DFT results

DFT (PBEsol) predicts that a (11-20)-oriented surface of rhombohedral AuGaPAs (R3m, No. 160) (5.8 Å film) has a theoretical energy gap of 0.3 eV.

DFT (r2SCAN) predicts that the (0001) surface of hcp Ni (P63/mmc) (8.0 Å film) has a theoretical energy gap of 0.0 eV. In experiments on bulk Ni (Fm-3m), the band gap is 0 eV (a metal, no gap).

DFT (PBEsol) gives a (111)-oriented surface of cubic cesium hexachloroiridate (Cs2IrCl6) (Fm-3m, No. 225) (17.5 Å film) a theoretical energy gap of 0.0 eV.

DFT (LDA) predicts that orthorhombic In2AlBAs4 (Pmm2, No. 25) has a theoretical energy gap of 0.2 eV.

HSE06@PBE predicts that an isolated sheet of monoclinic In3GaSe3S (Cm, No. 8) (2 layers) has a theoretical energy gap of 1.8 eV.

HSE06@PBE predicts that a (11-20)-oriented surface of trigonal ordered Cd0.5Zn0.5S (P3m1, No. 156) (5.9 Å film) has a theoretical energy gap of 3.3 eV.

HSE06@PBE gives the (100) surface of InAl2P3 (Imm2) (8.0 Å film) a theoretical energy gap of 2.2 eV.

PBEsol0 gives orthorhombic Sr2ZrTiO6 (Pmm2, No. 25) a theoretical energy gap of 4.7 eV.

HSE06@PBE predicts that an isolated sheet of SnPtSe4 has a theoretical energy gap of 1.5 eV.

HSE06@PBE gives an isolated sheet of skippenite (Bi2Se2Te) (1 layer) a theoretical energy gap of 1.7 eV. In the lab, bulk Bi2Se2Te (alloy, R-3m) shows a band gap of 0.25 eV (ARPES at 10-80 K).

DFT (PBEsol) gives InAlSb2 (P3m1) a theoretical energy gap of 0.2 eV.

revPBE gives a (100)-oriented surface of tetragonal Cu2As (P4/nmm, No. 129) (9.6 Å film) a theoretical energy gap of 0.0 eV.

DFT (PBEsol) gives the (001) surface of AlN (Fm-3m) (16.2 Å film) a theoretical energy gap of 3.4 eV. As measured, bulk AlN (hexagonal) has a band gap of 6.2 eV (300 K, direct).

DFT (r2SCAN) gives rhombohedral RuIr2NiAl4 (R-3m, No. 166) a theoretical energy gap of 0.0 eV.

HSE06@PBE predicts that an isolated sheet of rhombohedral ordered In0.5Ga0.5S (R3m, No. 160) (3 layers) has a theoretical energy gap of 1.8 eV.

HSE06@PBE gives a (11-20)-oriented surface of w-boron nitride (8.9 Å film) a theoretical energy gap of 5.3 eV. In experiments on bulk BN (phase not stated), the band gap is 6.4 eV (300 K, indirect).